First-principles data

SbTe (P-3m1, No. 164), rhenium substituting for antimony (ReSb) (site 2 of 3), 1/18 substitution; HSE06; calculated HOMO-LUMO energy gap ΔE_HL 0.000 eV
Ti2Pt2Pd (100) (P4/mbm, No. 127), film 7.3 angstroms in thickness; HISS+SOC; calculated E_gap 0.00 eV
gadolinium chromate(V) (GdCrO4), (110)-oriented film, with a thickness of about 10 Å; HSE06; largest atomic spin magnetic moment 6.947 μB
Sr2CuO3 (Immm), Zr substituting for Cu, 1 in 5; TM; density of states N(E) averaged over approximately E_F ± 0.4 eV 0.247 states/eV per atom
SnSeTe (010) (Pnma, No. 62), film 8.0 angstroms in thickness; HSE06; calculated E_gap 0.85 eV
HfCrP, (001)-oriented film, thickness ~8 Å, Nb replacing the outermost Hf atoms; r2SCAN (remark: doubtful); density of states N(E) averaged over approximately E_F ± 0.2 eV 0.527 states/eV per atom; near-E_F spin polarization -1.75 %; largest atomic spin magnetic moment 3.008 μB
Ag5Cu4 (P31m, No. 157); PBEsol; bulk modulus B 134 GPa
beta-TaNO (P21/c), (110) surface, 3.5 Å film; HSE06; calculated lowest direct bandgap 2.937 eV; vs experiment: bulk TaNO (P21/c): smallest direct gap 2.67 eV (powder, optical)
W2B (I4/mcm), Al substituting for W, 1 in 16; r²SCAN+SOC; substitution energy E_sub 0.29 eV
palmierite-type barium orthovanadate, tellurium substituting for vanadium (Te(V)), with 25% tellurium; r²SCAN+D3(BJ) (remark: doubtful); total spin magnetic moment of the cell 0.200 μB; largest atomic spin magnetic moment 0.055 μB
Ni5Ga4Al (110) (P4/mmm, No. 123), film 8.2 angstroms in thickness; r2SCAN; work function Φ 4.84 eV
Cs4Fe2O5 (C2/c); r²SCAN+rVV10 (remark: not the ground state); largest atomic spin magnetic moment 3.728 μB
Ga7P3As3Sb (Cm, No. 8), neutral vacancy on the gallium sublattice (VGa) (site 6 of 7), 42 atoms per supercell; r2SCAN; average nearest-neighbor outward relaxation at the defect site -0.202 angstrom; maximum host-atom displacement Δr_max 0.232 angstrom
CaCo2As2 (100) (P4/nmm, No. 129), film 8.1 angstroms in thickness; optPBE-vdW; net magnetic moment μ 0.00 μB per atom
NbPdZn2, (110)-oriented film, about 8 Å thick, orientation given in the ordered crystal's axes, with titanium in place of the outermost niobium; PBEsol; density of states N(E) averaged over approximately E_F ± 0.2 eV 0.793 states/eV per atom; near-E_F spin polarization -2.14 %; largest atomic spin magnetic moment 0.669 μB
Ni3Sn-type Ti3In, hafnium substituting for titanium (HfTi), 1/18 substitution; r2SCAN; density of states N(E) averaged over approximately E_F ± 0.4 eV 1.108 states/eV per atom
Lu5Si3O (Fmmm, No. 69), neutral vacancy on the lutetium sublattice (VLu) (17-fold site), 36 atoms per supercell; r2SCAN; average nearest-neighbor outward relaxation at the defect site 0.179 angstrom; maximum host-atom displacement Δr_max 0.268 angstrom
ruthenium monosulfide (RuS) (P4/nmm, No. 129), atomically thin sheet, number of layers: 4; vdW-DF2; calculated E_gap 0.00 eV
Ta4C2SbAs (P-6m2); HSE06; calculated E_gap 0.00 eV
V6IrAu (Pm-3, No. 200), neutral antisite gold on the vanadium sublattice (Au(V)), 32 atoms per supercell; rev-vdW-DF2; density of states N(E) averaged over approximately E_F ± 0.4 eV 1.052 states/eV per atom
MgO (Fm-3m), Pd substituting for Mg, 1 in 27; PBE0-1/3; calculated maximum gap around the Fermi energy 5.184 eV; calculated HOMO-LUMO energy gap ΔE_HL 5.184 eV; total spin magnetic moment of the cell 2 μB; largest atomic spin magnetic moment 1.405 μB; vs experiment: undoped MgO (Fm-3m): band gap 7.8 eV (direct)
Bi2AsSe (11-20) (R-3m, No. 166), film 10.2 angstroms in thickness; PBEsol (remark: doubtful); work function Φ 4.32 eV
TaPd6Cu5 (Cmmm, No. 65); PBEsol; volume per atom 13.5 Å³ per atom
tungsten(VI) oxide (WO3) (P4/nmm, No. 129); r2SCAN (remark: doubtful); unit-cell parameter c 3.950 angstrom; vs experiment: a = 5.25, c = 3.915 Å (tetragonal, above 700 °C)
Sr2Ca2Au (C2/m), neutral Au vacancy, 30-atom cell; HSE06; density of states N(E) averaged over approximately E_F ± 0.4 eV 0.853 states/eV per atom
Sr3Ta2TiO9 (P-3m1, No. 164), neutral antisite titanium on the strontium sublattice (TiSr) (site 2 of 2), 45 atoms per supercell; LDA; density of states N(E) averaged over approximately E_F ± 0.4 eV 0.273 states/eV per atom
SrCa2Zn2 (P4/mbm, No. 127), gallium substituting for zinc (GaZn), 1/12 substitution; r2SCAN; a-axis lattice constant 8.211 angstrom; unit-cell parameter c 4.514 angstrom; d_avg (doped site to nearest atom) 2.619 angstrom; change in average atomic volume -0.067 %
Y2Ir3GaSi4 (P-4m2, No. 115), cadmium substituting for gallium (CdGa), 1/4 substitution; r²SCAN-L (remark: doubtful: it includes the strain energy of another functional's geometry); substitution energy E_sub 0.61 eV
MgBi2Te4, Zr substituting for Bi in a sheet, 1 in 8; r²SCAN+rVV10 (remark: doubtful); total spin magnetic moment of the cell 0.932 μB
HfZrH4S4 (C2/m, No. 12); rev-vdW-DF2; volume per atom 19.8 Å³ per atom
Cs2CdGeS3O (P1); SCAN+rVV10; calculated E_gap 2.55 eV
Sc2PtPd (P4/mmm, No. 123), neutral antisite palladium on the platinum sublattice (PdPt), supercell size: 32 atoms, reference: pure elements; HSE06 (remark: doubtful: it includes the strain energy of another functional's geometry); E_form 0.68 eV